DFT results

* trigonal Ag2ReF6 (P-3m1, No. 164): r²SCAN wavenumber of the lowest-lying optical phonon at the Brillouin zone centre (negative if imaginary) -97.62 cm^-1
* alpha-Ta3Ge, -1.5% biaxial strain in the (001) plane: r²SCAN lattice parameter a 10.21 Å, length of lattice vector c 5.231 Å, D_calc 15.01 g/cm³, average nearest-neighbor distance 2.602 Å, minimum first-shell coordination distance d_min of Ge 2.587 Å, longest Ge–neighbour distance in the first coordination sphere 2.903 Å; vs observed: unstrained Ta3Ge (Fe3P type, I-4): a = 10.342, c = 5.153 Å (X-ray powder diffraction), density 14.83 g/cm³ (X-ray density, X-ray powder diffraction)
* monoclinic Ru4Ag2CuNi5 (Cm, No. 8), Cm order with 44% unlike pairs: GGA-PBEsol formation energy per atom 0.40 eV/atom
* Li2CuPS4 (I-42m): r²SCAN median optical excitation energy 6.521 eV
* orthorhombic TaNi2B4 (Immm, No. 71), at 3 GPa: r²SCAN+rVV10 volume per atom 8.4 Å³/atom
* tetragonal K3SiH7 (P4/mbm, No. 127): HSE06@PBE calculated Eg (direct) 4.063 eV
* tetragonal V2Ir3Zn (P4/mmm, No. 123), on the lattice of V2Au3Zn: r²SCAN average nearest-neighbor distance 2.689 Å, average Ir-site bond length (12 nearest neighbors) 2.831 Å
* trigonal TiReSe4 (P-3m1, No. 164): LDA mean density of states in a window of roughly ±0.4 eV centred on EF 0.673 states/eV per atom
* monoclinic C4H3ClN2 (P2_1/c, No. 14): ωB97X calculated bandgap 9.58 eV
* Pd4Ge (P4/nbm): r²SCAN calculated bandgap 0.00 eV
* hexagonal GdCu2Al3 (P6/mmm, No. 191): GGA-PBEsol (remark: without LO-TO splitting) highest phonon wavenumber at q = 0 (without LO–TO splitting) 463 cm^-1
* cubic MnCu3Te4 (P-43m, No. 215): PET-OMat-S (machine-learned potential) wavenumber of the lowest-lying optical phonon at the Brillouin zone centre (negative if imaginary) 50.35 cm^-1
* Cr3Co (Pm-3n), -1.6% uniaxial strain along [001]: HSE06 calculated bandgap 0.00 eV
* Hf3TiCr2Si4 (Amm2), -1% uniaxial strain along [100]: r²SCAN+SOC mean density of states in a window of roughly ±0.2 eV centred on EF 0.427 states/eV per atom
* InBr (Cmcm): r²SCAN wavenumber of the lowest-lying optical phonon at the Brillouin zone centre (negative if imaginary) 19.44 cm^-1
* Mn2RuAuSb2 (P-4m2): PBEsol+SOC mean density of states in a window of roughly ±0.2 eV centred on EF 0.495 states/eV per atom, highest spin magnetic moment among all atomic sites 3.565 μ_B, maximum on-site orbital magnetic moment (absolute value) 0.065 μ_B
* hexagonal close-packed palladium: LAK volume per atom 16.4 Å³/atom; vs observed: Pd (Fm-3m): volume 14.71 Å³/atom (diffraction)
* KLiTlP (R3m): LDA volume per atom 24.6 Å³/atom
* tetragonal Pt4Mn3Fe (I4/mmm, No. 139), on the lattice of Ni4Mn3Fe: r²SCAN-L mean density of states in a window of roughly ±0.2 eV centred on EF 0.966 states/eV per atom, spin polarization ratio near the Fermi energy 7.25 %, highest spin magnetic moment among all atomic sites 3.091 μ_B
* trigonal RuCu3Al6 (P3m1, No. 156): PET-OMat-S (machine-learned potential) c44 59.76 GPa, VRH Poisson's ratio 0.267, longitudinal wave speed cL in a polycrystal 6.266 km/s, transverse wave speed cT in a polycrystalline solid 3.533 km/s, Debye temperature ΘD from the average sound velocity 473.0 K
* tetragonal MnFeAu4Ga2 (P4/mmm, No. 123), on the lattice of MnFePt4Ga2: LDA calculated bandgap 0.00 eV
* AgCuHgSiS4 (I-4): GGA-PBEsol orientationally averaged effective hole mass (harmonic average) 0.293 m_0
* HfPt2Se4Te2 (Cm): BEEF-vdW formation energy per atom -0.58 eV/atom
* Fe2Rh8Zn2SnPb3 (I4/mmm), +1.6% uniaxial strain along [001]: HSE06 calculated bandgap 0.00 eV